DFT results

With PBE0, we obtain for orthorhombic cesium rubidium magnesium bromide (CsRb2MgBr5) [No. 71] a calculated band gap of 5.67 eV.
Calculations on B2 TiRu [Pm-3m] (+6.75% shear strain between [001] and [110]) with hybrid DFT (HSE06) yield a lowest optical-branch frequency at the BZ center (negative for an imaginary mode) of 213.9 cm-1.
Calculations on cubic scandium silver sulfide (Sc5AgS8) [No. 216] with DFT (PBEsol) yield a compression modulus of 78 GPa.
With DFT (PBEsol), we obtain for orthorhombic CdZrZnSn intermetallic [No. 47] a volume of 19.3 Å3/atom.
Calculations on cubic Cu [No. 225] with r2SCAN+D3(BJ) yield a volume of 11.2 Å3/atom. Experimentally, Cu (Fm-3m) has a volume of 11.83 Å³/atom (diffraction).
With PET-OMat-S+D3(BJ) (machine-learned potential), we obtain for Ag2HgO4 [I41/a] a lowest optical-branch frequency at the BZ center (negative for an imaginary mode) of 60.76 cm-1, a lattice thermal conductivity at room temperature, averaged over x, y and z of 3.715 W m-1 K-1, an in-plane (⊥ c) lattice thermal conductivity at room temperature of 3.757 W m-1 K-1, a κL along the c axis at room temperature of 3.631 W m-1 K-1 and a direction-averaged lattice contribution to the thermal conductivity at room temperature with every element isotopically pure of 3.729 W m-1 K-1.
Calculations on V2ZnN [P63/mmc] with DFT (PBEsol) yield a density of states within about 0.2 eV of the Fermi energy of 0.668 states/eV per atom, a Voigt–Reuss–Hill shear modulus of 117.2 GPa, a polycrystalline Young's modulus (Hill) of 290.1 GPa, an elastic modulus C11 of 356.4 GPa, an elastic modulus C12 of 78.69 GPa and an elastic modulus C13 of 122.4 GPa.
Calculations on B20 CoSi [No. 198] ([110] axis strained uniaxially by +1.2%) with DFT (r2SCAN) yield a lowest optical-branch frequency at the BZ center (negative for an imaginary mode) of 200.7 cm-1.
With DFT (PBEsol), we obtain for tetragonal CrPb2 intermetallic [No. 139] (remark: not the ground state) a lowest optical-branch frequency at the BZ center (negative for an imaginary mode) of 49.38 cm-1.
Calculations on CaGa4O7 [C2/c] with SCAN+rVV10 (remark: doubtful: it includes the strain energy of another functional's geometry) yield a formation enthalpy of -2.34 eV atom⁻¹.
Calculations on cubic BrK2O6Y [No. 225] with DFT (PBEsol) (remark: without LO-TO splitting) yield an ω_max(Γ) of 730 cm-1.
With DFT (r2SCAN), we obtain for HfO2 [Pca21] (-1.5% uniaxial strain along [001]) an elastic strain energy of 2.945 meV per atom and a σ (uniaxial, tension positive) of -5.435 GPa.
Calculations on monoclinic yttrium aluminum chromium nitride (Y6AlCr2N3) [No. 12] with hybrid DFT (HSE06) (remark: not the ground state) yield a formation enthalpy of -0.80 eV atom⁻¹.
With PET-OMAD-S+D3(BJ) (machine-learned potential), we obtain for monoclinic BrCl2HRb4 [No. 10] a compression modulus of 17 GPa.
Calculations on orthorhombic Al2As3Ga2P [No. 35] with DFT (r2SCAN) yield a formation enthalpy of -0.56 eV atom⁻¹.
With DFT (PBEsol), we obtain for trigonal CoCs2FS2 [No. 164] ([0001] axis strained uniaxially by +2.25%) (remark: doubtful) an orientationally averaged electronic relative permittivity εr,∞ of 9.210 and a n_avg (long-wavelength limit, mean over directions) of 3.035.